formula	symmetry	system	functional	result	measured
monoclinic GaMn5	C2/m	(4 0 -1) slab	r2SCAN	work function 3.78 eV	-
KVO3	Pbcm	-	r2SCAN+rVV10	volume 15.2 Å³ per atom	volume = 15.87 Å³/atom (diffraction)
pyrite-type CdSe2	-	neutral Se vacancy defect (Vac_{Se}), Se-rich	r2SCAN+rVV10	defect formation energy 0.92 eV	-
orthorhombic Bi3Br4LaO4	Amm2	-	r2SCAN+rVV10	volume 21.0 Å³ per atom	-